DFT results

| compound | symmetry | system | functional | remark | average volume per atom [Å³ per atom] | lab value |
|---|---|---|---|---|---|---|
| Pd2Pt2GeSi3 | Pm | - | PET-OMat-S (machine-learned potential) | - | 15.6 | - |
| MgI2 | R-3m | -1.5% biaxial strain in the (0001) plane | r2SCAN+rVV10 | - | 33.7 | unstrained MgI2 (P-3m1): volume 34.18 Å³/atom (150 K, diffraction) |
| 1T-tin diselenide | - | at 1 GPa | DFT-LDA | - | 23.8 | SnSe2 (P-3m1) at ambient pressure: volume 25.73 Å³/atom (diffraction) |
| trigonal VSnSe4 | P-3m1 | uniaxially strained by -1.5% along [11-20] | PBE+D3(BJ) | - | 22.3 | - |
| orthorhombic MgCd2SnO4 | Amm2 | uniaxially strained by -1% along [010] | MACE-MPA-0+D3(BJ) (machine-learned potential) | doubtful: it relaxed to a cell whose proportions differ from the given one's by over 8% | 14.5 | - |
| orthorhombic MgCo2O3 | Imm2 | - | DFT (PBE) | not the ground state | 11.9 | - |
| rhombohedral Sb2Se3 | R-3m | - | DFT-LDA | - | 25.3 | Sb2Se3 (Pnma): volume 27.09 Å³/atom (diffraction) |
| Mg2ZrGeO6 | R3 | - | DFT-LDA | - | 10.3 | - |
| 3C-silicon carbide | F-43m | at 2.5 GPa | LAK | - | 10.3 | SiC (F-43m) at ambient pressure: volume 10.35 Å³/atom (diffraction) |
| monoclinic PdNi3Si4 | Pm | - | DFT (PBEsol) | - | 12.5 | - |
| cubic zinc telluride | F-43m | ε_biax = +0.8% in the (001) plane | DFT (PBEsol) | - | 28.1 | unstrained ZnTe (F-43m): volume 28.08 Å³/atom (diffraction) |
| SnSeTe | P3m1 | -1% biaxial strain in the (0001) plane | PBE+D3(BJ) | - | 26.9 | - |
| monoclinic LuAlS3 | C2/m | - | MACE-MPA-0 (machine-learned potential) | - | 21.0 | - |
| hcp Tc | P63/mmc | - | r2SCAN meta-GGA | - | 14.2 | volume 14.30 Å³/atom (diffraction) |
| tetragonal Ba3TaTi2O9 | P4/mmm | at 3 GPa | SevenNet-0 (machine-learned potential) | - | 13.3 | - |
| rhombohedral BeZnSeTe | R3m | - | MACE-MPA-0 (machine-learned potential) | - | 23.3 | - |